How well do first-principles methods describe rock-salt YO?

Lattice constant a: calculated: DFT (PBE) 4.822 Å; r2SCAN meta-GGA 4.796 Å | lab: 4.872 Å (polycrystal, X-ray diffraction of pellets)